At the GGA-PBEsol level, Cu2CoGeSe4 (I-42m) (remark: not the ground state) shows a formation energy of -0.2 eV per atom.

At the r2SCAN+D3(BJ) level, orthorhombic TiSb4 (titanium antimonide) (No. 72) shows a density of states within about 0.4 eV of the Fermi level of 0.504 states/eV per atom.

According to DFT-LDA, orthorhombic SbNO (No. 24) (-4.5% uniaxial strain along [001]) has a hole mass (harmonic mean over directions) of 1.839 m_e, an energy relative to the unstrained cell of 1.325 meV/atom and a uniaxial stress, positive in tension of -0.494 GPa.

At the B3LYP level, hexagonal HCoOCl (No. 186) (spins up-down-up-down) shows a largest spin moment on one atom of 2.660 μB and an energy relative to the parallel start of -0.341 meV per Co atom.

At the MVS level, orthorhombic Fe4PtNi intermetallic (No. 65) (+1.6% biaxial strain in the (001) plane) shows a calculated band gap of 0.0 eV.

According to HSE, rhombohedral ZnV2O4 (zinc vanadium oxide) (No. 160) (spins ferromagnetic) has a magnetic moment of 0.6 μB per atom.

At the r²SCAN level, trigonal Co7Ni2Cu intermetallic (No. 156) (-3.6% uniaxial strain along [0001], other dimensions held) shows a calculated band gap of 0.0 eV.

When unstrained CrFeCoGe (F-43m) is measured, the saturation moment per atom is 0.7625 μB (polycrystal, 1.8 K, VSM). According to DFT-LDA, quaternary Heusler CrFeCoGe (+1.6% biaxial strain in the (001) plane, other dimensions held) has a magnetic moment of 0.8 μB per atom.

At the GGA-PBEsol level, trigonal La2Au6Al intermetallic (No. 164) (-0.8% uniaxial strain along [0001]) shows a density of states within about 0.2 eV of the Fermi level of 0.437 states/eV per atom, an energy relative to the unstrained cell of 0.194 meV/atom and a uniaxial stress, positive in tension of -0.489 GPa.

According to DD-r2SCANH, COS (R3m) (at 3 GPa) has a calculated band gap of 7.3 eV.

According to MACE-MPA-0 (machine-learned potential), trigonal Sc2Ti3N4 (scandium titanium nitride) (No. 164) (+2% biaxial strain in the (0001) plane) has an energy relative to the unstrained cell of 12.52 meV/atom and a mean in-plane stress, positive in tension of 8.478 GPa.

According to SCAN+rVV10, ZnGa2S2TeSe (P1) has an onset of strong absorption (10 per μm) of 2.720 eV, a reflectance at 589 nm of 25.92 %, a refractive index at 589 nm of 3.070, an extinction coefficient at 589 nm of 0.107, a refractive index at 193 nm of 2.117 and an extinction coefficient at 193 nm of 2.155.

At the r²SCAN level, tetragonal Mo2Ag2CuAl3 intermetallic (No. 99) shows a lattice constant a of 3.812 Å, a lattice constant c of 8.345 Å, a density of 7.563 g/cm³ and a mean distance to the nearest neighbour of 2.688 Å.

At the r²SCAN level, cubic V6GaIr intermetallic (No. 200) shows a density of states within about 0.2 eV of the Fermi level of 0.893 states/eV per atom.

At the WC level, hexagonal LiIBr2 (No. 194) shows a volume of 31 Å³ per atom.

According to TM, tetragonal Co7Rh intermetallic (No. 139) has a magnetic moment of 1.7 μB per atom.

At the GGA-PBEsol level, monoclinic Al5NAs2Sb2 (No. 8) (at 2 GPa) shows a reflectance at 589 nm of 32.68 %, a refractive index at 589 nm of 3.627, an extinction coefficient at 589 nm of 0.377, a refractive index at 193 nm of 1.200 and an extinction coefficient at 193 nm of 2.478.

According to SevenNet-0 (machine-learned potential), AlGaIn6N6P2 (Cm) (remark: without LO-TO splitting) has a highest zone-center phonon of 525 cm⁻¹.

At the r²SCAN level, rhombohedral BaNiS2O8 (No. 148) shows a density of 4.319 g/cm³, a mean distance to the nearest neighbour of 1.640 Å, a lattice constant a of 4.849 Å, a lattice constant c of 21.98 Å and a mean distance from the S site to its 4 nearest neighbours of 1.478 Å.

At the v2-sregTM level, orthorhombic nickel trialuminide (No. 47) (-2.4% biaxial strain in the (010) plane, other dimensions held) shows a density of states within about 0.2 eV of the Fermi level of 0.402 states/eV per atom and a mean Fermi velocity of 7.161 10⁵ m/s.

At the LAK level, trigonal NbSnPtS6 (niobium tin platinum sulfide) (No. 156) (at 1 GPa) shows a density of states within about 0.2 eV of the Fermi level of 0.258 states/eV per atom.

According to SevenNet-l3i5 (machine-learned potential), rhombohedral Ti2CoCuAl4 intermetallic (No. 166) has a shear modulus (Hill average) of 22.91 GPa, a Young's modulus (Hill average) of 64.66 GPa, an elastic constant C11 of 153.3 GPa, an elastic constant C12 of 113.4 GPa, an elastic constant C13 of 81.51 GPa and an elastic constant C33 of 234.4 GPa.

According to r2SCAN+SOC, hexagonal SrNiO3 (P63/mmc) has an electron effective mass of 1.37 electron masses.

At the GGA-PBEsol level, tetragonal Ba3NaTa4Ir4 intermetallic (No. 107) shows a formation energy of -0.2 eV per atom.